Computed values

ScAg3Zn2 (space group P6_3/mmc), (10-10) surface, 7.7 Å thick layer
functional: GGA-PBEsol
work function: 4.38 eV

In2Ga3As4Sb (space group F222), Hg substituting for In, 1 in 6
functional: HSE
theoretical gap between filled and empty levels: 0.000 eV

HfNbPtS6 (space group P3m1)
functional: PBEsol+DMFT
largest lasting moment of a d shell in the paramagnet: 0.224 μB
largest instantaneous moment of a d shell: 1.684 μB

Sc3Ru2Pt, film, in (101) orientation,, approximately 12 Å thick, {310} in cubic notation
functional: GGA-PBEsol
lattice constant a: 3.204 Å
lattice constant b: 10.03 Å
mean distance to the nearest neighbour: 2.655 Å
height between the outermost atoms: 10.83 Å

YCuP (space group I4_1md), (110) surface, 5.5 Å thick layer
functional: LDA
electron affinity: 3.67 eV

Zn3AlGa4 (space group R-3m)
functional: HISS
bulk modulus: 67 GPa

Cr5MnSi2 (space group P-4m2), neutral point defect V_{Si}, periodic cell with 32 atoms
functional: GGA-PBEsol
density of states within about 0.4 eV of the Fermi level: 0.771 states/eV per atom

Sc2AgAuSn2S8 (space group Imm2)
functional: HSE
energy of mixing from ScAgSnS4 and ScAuSnS4 in the Imma structure: 0.339 meV/atom

β-NbPt3
functional: HSE
density of states within about 0.4 eV of the Fermi level: 0.328 states/eV per atom

rock-salt LaTe (space group Fm-3m)
functional: HSE
volume: 33.6 Å³/atom
experimental value: volume = 32.91 Å³/atom (diffraction)

B2 RhIn, point defect Ni_{Rh}, dopant: Ni, 25%
functional: HSE
density of states within about 0.4 eV of the Fermi level: 0.456 states/eV per atom

MnCoGa (space group I4mm)
functional: GGA-PBEsol
volume: 12.1 Å³/atom

NiSn2 (space group Pnma), (100) surface, 10.1 Å thick layer
functional: HSE
density of states within about 0.2 eV of the Fermi level: 0.488 states/eV per atom

ZrNbTe4 (space group C2/m)
functional: LDA
density of states within about 0.2 eV of the Fermi level: 0.594 states/eV per atom

TiGe2 (space group P6_222), (11-20) surface, 10.6 Å thick layer
functional: HSE
remark: doubtful: it includes the strain energy of another functional's geometry
surface energy: 1.54 J/m2

Sc6Al2CO (space group Fm-3m), Si substituting for Al, 1 in 8
functional: HSE
substitution energy: -0.06 eV

Ca2Zn3In (space group Cm), (010) surface, 9.1 Å thick layer
functional: r²SCAN
theoretical band gap: 0.00 eV

In2AlP3 (space group C222)
functional: HSE
theoretical widest gap near the Fermi level: 2.171 eV
theoretical gap between filled and empty levels: 2.171 eV

hcp Co (space group P6_3/mmc), point defect Ge_{Co}, 1 out of 36
functional: LDA
remark: doubtful
net spin moment of the cell: 52.71 μB

Pb5SSe4 (space group I4/m), point defect Sb_{Pb} (next to 2 S and 4 Se), 1 out of 15
functional: BEEF-vdW
theoretical widest gap near the Fermi level: 0.393 eV
theoretical gap between filled and empty levels: 0.000 eV

rock-salt InP (space group Fm-3m), Si substituting for In, 1 in 16
functional: HSE
density of states within about 0.4 eV of the Fermi level: 0.373 states/eV per atom

Cd6HgSe3Te4 (space group Imm2), point defect S_{Te} (site 1 of 4), 1 out of 8
functional: r²SCAN
lattice constant a: 4.492 Å
lattice constant b: 4.493 Å
lattice constant c: 43.98 Å
mean distance from the doped site to its 4 nearest neighbours: 2.578 Å
change in volume per atom: -2.321 %

In2Al3P2As3 (space group C2)
functional: HISS
electron effective mass: 0.33 m_e

Ba2SiSe5 (space group Cm)
functional: GGA-PBEsol
mean distance from Se to its nearest neighbour: 2.311 Å